formula; symmetry; case; method; remark; result; expt.
In2Au3Pd2Si3; P2/m; -; DFT-PBE; -; calculated electronic band gap 0.0 eV; -
Al2ZnNi; P2_1/m; -; DFT-PBE; -; calculated electronic band gap 0.0 eV; -
rock-salt columbium carbide; -; -; LAK; -; "density of electronic states g(E) within roughly 0.2 eV on either side of the Fermi level 0.358 states/eV per atom; Fermi-surface average of v_F 8.379 10⁵ m/s; isotropically averaged Drude plasma energy 7.611 eV; directionally averaged resistivity–mean free path product 7.237 10⁻¹⁶ Ω m²"; -
Ga2AlPAs2; Imm2; -1.2% uniaxial strain along [001]; GFN1-xTB (tight binding); -; "E(ε) − E(0) 0.613 meV per atom; uniaxial tensile stress (negative in compression) -0.716 GPa"; -
Ca3NP; Pm-3m; -; DFT-PBE; -; calculated min. direct gap 0.807 eV; -
theta-Al2O3; C2/m; +1.5% biaxial strain in the (001) plane, other dimensions held; DFT-PBE; -; "E(ε) − E(0) 5.825 meV per atom; average in-plane stress (tensile positive) 6.295 GPa"; -
MoO3 (molybdic anhydride); -; sheet, +3% in-plane biaxial strain; DFT-PBEsol; -; "mean nearest-neighbour distance 1.768 Å; z_max − z_min of the atomic positions 6.081 Å; shortest center-to-vertex distance in the Mo coordination polyhedron 1.674 Å; distance from molybdenum to the furthest atom in its first coordination sphere 2.237 Å"; -
HfGa2SrO6; Imm2; -; SevenNet-0 (machine-learned potential); without LO-TO splitting; highest-frequency Γ mode without LO–TO splitting 685 cm^-1; -
AlV4C3 MAX phase; -; -; DFT-PBE; -; formation energy from the elements -0.6 eV/atom; -
AlHfCSi; R3m; -; PET-OMat-S (machine-learned potential); without LO-TO splitting; highest-frequency Γ mode without LO–TO splitting 559 cm^-1; -
paraelectric lithium metaniobate; R-3c; -; HSE06@PBE; -; calculated min. direct gap 4.607 eV; LiNbO3 (R3c): smallest direct gap = 4.0 eV (single crystal, 298 K, direct transition)
Zn2HgMgS4; P3m1; biaxial ε_∥ = +2.4%, (0001) plane; DFT-PBE; -; calculated min. direct gap 0.938 eV; -
Ga3Tl5; C2/m; -; DFT-PBEsol; -; D(E_F) 0.480 states/eV per atom; -
clausthalite (lead monoselenide); -; -; DFT (LDA); -; mean atomic volume 27 Å³/atom; volume = 28.67 Å³/atom (298 K, diffraction)
lautite (CuAsS); -; biaxial ε_∥ = +1%, (001) plane; DFT-PBE; -; mean atomic volume 20 Å³/atom; unstrained CuAsS (Pnma): volume = 19.37 Å³/atom (diffraction)
SnSiO4; I-4; -; DFT-PBEsol; -; mean atomic volume 18 Å³/atom; -